Formula & Symmetry & Case & experiment & Method & Remark & Result \\
\hline
monoclinic Y$_{2}$Pt$_{6}$Si(110) surface & C2/m, monoclinic & 9.5 Å thick film & - & r2SCAN+SOC & doubtful: it includes the strain energy of another functional's geometry & specific surface energy 1.91 J/m² \\
tetragonal BaPd$_{4}$Bi$_{2}$ & P4$_{2}$/mnm, tetragonal & Sn$_{Bi}$ defect, 1 out of 8 & - & r2SCAN meta-GGA & - & cell parameter a 8.618 Å; unit-cell parameter c 4.189 Å; mean dopant–neighbour distance over the 6 closest atoms 2.711 Å; relative change in volume per atom -0.832 % \\
monoclinic BaN$_{6}$ & P2$_{1}$/m, monoclinic & Ge$_{N}$ defect (site 5 of 6), 1 out of 48 & - & DFT (PBEsol) & - & net magnetic moment of the simulation cell (spin only) 1 μB; maximum atom-resolved spin moment 0.524 μB \\
monoclinic LaPtNi$_{2}$ & C2/m, monoclinic & V$_{Ni}^{×}$ defect, 36-atom supercell & - & r2SCAN+rVV10 & - & mean density of states in a window of roughly ±0.4 eV centred on E$_{F}$ 0.794 states/eV per atom \\
Ba3Pd3Cu & - & (001) film, about 15 Å thick (on the ordered crystal's own axes), with Au for the outermost Pd & - & DFT (PBEsol) & - & ⟨d$_{NN}$⟩ 2.858 Å; geometric thickness (center to center of the outermost atoms) 12.68 Å; nearest-neighbour separation between a substitutional atom and the host film 2.811 Å \\
purple plague (AuAl2) & Fm-3m & V substituting for Au, 1 in 8 & - & BEEF-vdW & - & mean density of states in a window of roughly ±0.4 eV centred on E$_{F}$ 0.396 states/eV per atom \\
r-BN & R3m, rhombohedral & O$_{N}$ defect, 1 out of 32 & undoped BN (3-layer polytype, R3m): optical gap = 5.95 eV (8 K, micro-photoluminescence) & r2SCAN meta-GGA & doubtful: the moment doesn't fit the electron count, so bands are partly filled on this k-mesh & computed maximum gap around the Fermi energy 4.297 eV; computed energy gap between occupied and unoccupied states 0.000 eV \\
InGaS3 & Cc & - & - & WC & - & hole effective mass (harmonic mean over directions) 0.599 m_e \\
rhombohedral Sr$_{3}$TaNbO$_{8}$ & R3m, rhombohedral & - & - & SevenNet-0 (machine-learned potential) & - & average volume per atom 16.4 Å3/atom \\
Ti3InS6 & P-3m1 & Cl substituting for S (site 1 of 3), 1 in 24 & - & HSE06 hybrid DFT & - & mean density of states in a window of roughly ±0.4 eV centred on E$_{F}$ 0.335 states/eV per atom \\
monoclinic Ti$_{2}$Te$_{3}$ & C2/m, monoclinic & - & - & LDA (VWN) & - & computed band-gap energy 0.00 eV \\
Co2S25 & P1 & close pair & - & DD-PBE0 & - & computed maximum gap around the Fermi energy 1.082 eV; computed energy gap between occupied and unoccupied states 1.082 eV; net magnetic moment of the simulation cell (spin only) 2 μB; maximum atom-resolved spin moment 1.802 μB \\